Simulation summary

* zinc-blende ZnS (F-43m, no. 216): PBEsol VRH Poisson's ratio 0.309, aggregate compressional wave velocity V_P 5.448 km/s, shear sound speed (polycrystalline) 2.864 km/s, Debye temperature from elastic constants 355.9 K [expt.: Poisson's ratio 0.318 (zincblende, polycrystal, CVD multispectral grade), longitudinal speed of sound 5.398 km/s (295 K, Voigt-Reuss-Hill average of measured elastic constants), transverse speed of sound 2.78 km/s (from the shear modulus and density), Debye temperature 315 K (zincblende)]
* rock-salt SrSe (Fm-3m, no. 225): PBE VRH Poisson's ratio 0.231, aggregate compressional wave velocity V_P 4.182 km/s, shear sound speed (polycrystalline) 2.475 km/s, Debye temperature from elastic constants 259.4 K